Simulation summary

In2Al6As3Sb5 [R3m] was studied in DFT-r2SCAN, where its a equals 4.306 Å and its unit-cell parameter c equals 84.57 Å.

Within MACE-MPA-0 (machine-learned potential), TiW2 [I4/mmm] is found to have a ΔH<sub>f</sub> of -0.07 eV atom⁻¹.

Ba1 O2 Zn1 [Pnma] was studied in DFT-r2SCAN, where its a equals 6.021 Å, its unit cell dimension b equals 3.486 Å and its unit-cell parameter c equals 12.43 Å.

Within DFT-PBEsol, B1 Rh3 Sn1 [I4/mcm] is found to have a density of states within about 0.2 eV of the Fermi energy of 0.381 states/eV per atom, a G<sub>Hill</sub> of 67.03 GPa, a modulus of elasticity (Hill average) of 182.9 GPa, a C<sub>11</sub> of 321.7 GPa, a C<sub>12</sub> of 174.0 GPa and a C<sub>13</sub> of 171.0 GPa.

Within DFT-PBEsol, Ni substituting for Ru in TaMn4Ru [F-43m] (1 in 4) (remark: doubtful: the average over energy may be far from the value at the Fermi level itself, and can even change the other way) is found to have a density of states within about 0.4 eV of the Fermi energy of 1.242 states/eV per atom.

Within DFT-r2SCAN, Al3 Co1 Cu3 Ir2 [Fmm2] is found to have a ΔH<sub>f</sub> of -0.37 eV atom⁻¹.

Within EAM (force field), Ag3 Cu4 [Cm] is found to have a bulk modulus B<sub>0</sub> of 130 GPa.

Within PET-MAD-S 1.6+D3(BJ) (machine-learned potential), Ag3 Fr4 Na1 S4 [C2/m] is found to have a bulk modulus B<sub>0</sub> of 15 GPa.

Within DFT (LDA), the (111) surface of Zr6In2N [Fm-3m] (20.6 Å film) is found to have a density of states within about 0.2 eV of the Fermi energy of 1.253 states/eV per atom.

In experiments on bulk Cs1 I1 O3 (R3m), the band gap is 4.2 eV (powder). Cs1 I1 O3 (1 1 0) [Pmn2<sub>1</sub>] (15.0 Å film) was studied in DFT-HSE06, where its theoretical smallest direct gap equals 4.696 eV.

Within DFT-r2SCAN, La6RhTe2 [P-62m] is found to have an a of 8.867 Å and a unit-cell parameter c of 4.078 Å.

Ag2 Al7 (11-20) [P-31m] (5.1 Å film) was studied in optB88-vdW (remark: doubtful: it includes the strain energy of another functional's geometry), where its surface formation energy equals 0.91 J/m².

Within DFT-PBEsol, a neutral I vacancy (site 4 of 4) in Pb2AuI7 [P-1] (30-atom cell) is found to have a theoretical widest band gap in the vicinity of the Fermi level of 0.897 eV and a theoretical HOMO-LUMO gap of 0.000 eV.

A neutral Ag-on-Hf antisite (site 1 of 2) in Hf3Pd12Ag [P4/mmm] (32-atom cell, from the pure elements) was studied in GAM (remark: doubtful: it includes the strain energy of another functional's geometry), where its formation energy E<sub>f</sub> equals 2.84 eV.

The (100) surface of GdMn2Si2 [I4/mmm] (7.7 Å film) was studied in HSE03, where its theoretical bandgap energy equals 0.00 eV.

Within DFT-r2SCAN, BaCu8P4 [P-1] is found to have an a of 3.841 Å, a unit cell dimension b of 7.422 Å and a unit-cell parameter c of 7.423 Å.

Mg2Au3Ag4 [C2/m] was studied in r2SCAN+SOC, where its density of states within about 0.2 eV of the Fermi energy equals 0.234 states/eV per atom.

Within optPBE-vdW, the (110) surface of CrMn2Co [P4/mmm] (8.1 Å film) (remark: doubtful) is found to have a vacuum work function of 4.99 eV.

Within DFT-r2SCAN, Sn substituting for Al (next to 6 Al and 6 Cu) in Cu3Al4 [R-3m] (6.25% Sn) is found to have an a of 2.816 Å, a unit-cell parameter c of 43.09 Å, an average distance from the dopant site to its 12 nearest neighbors of 2.763 Å and a per-atom volume change ΔV/V<sub>0</sub> of 2.592 %.

Within DFT-r2SCAN, Nb1 Sn1 Ti1 V1 (1 1 0) [F-43m] (4.5 Å film) (remark: doubtful) is found to have a surface formation energy of 1.81 J/m².

Within DFT-r2SCAN, Ag1 In2 Mn1 S3 Se1 [Cm] is found to have a density of states within about 0.4 eV of the Fermi energy of 0.295 states/eV per atom, a spin polarization near the Fermi level of -45.47 % and a max. atomic spin moment m<sub>s</sub> of 4.135 Bohr magnetons.

Co2 Ni1 Si2 Ti1 (0 1 0) [P2<sub>1</sub>/m] (3.6 Å film) was studied in DFT-HSE06, where its vacuum work function equals 4.45 eV.

An oxygen substitutional on nitrogen (site 1 of 7) in N7 Nb1 Ti5 Zr1 [Cm] (1 in 21) was studied in MACE-MPA-0 (machine-learned potential), where its ΔE<sub>sub</sub> equals -1.63 eV.

ordered Zr<sub>0.5</sub>Ti<sub>0.5</sub>Fe [P4/mmm] was studied in DFT-r2SCAN (remark: doubtful), where its density of states within about 0.4 eV of the Fermi energy equals 0.469 states/eV per atom.